First-principles data

| Compound | Symmetry | Case | Method | Remark | Result | experiment |
|---|---|---|---|---|---|---|
| HfSnS2Te2 | P3m1, no. 156 | under biaxial strain of -1% in the (0001) plane | optB88-vdW | - | density of states within about 0.2 eV of the Fermi level 0.293 states/eV per atom | - |
| cubic V3Si | - | under biaxial strain of +1.5% in the (001) plane | PW91 | doubtful: the average over energy may be far from the value at the Fermi level itself, and can even change the other way | density of states within about 0.2 eV of the Fermi level 1.400 states/eV per atom | - |
| Y2Hf3C4P | R3m | on the lattice of Sc2Hf3C4P | DFT-PBEsol | - | density of states within about 0.2 eV of the Fermi level 0.281 states/eV per atom | - |
| hexagonal Nd2O3 | - | - | DFT-PBEsol | - | density of states within about 0.2 eV of the Fermi level 2.505 states/eV per atom; spin polarisation near the Fermi level 100 %; largest spin moment on one atom 2.828 μB | ordered moment = 1.87 μB (trigonal A-type, ceramic, for Nd, 0.28 K, neutron powder diffraction) |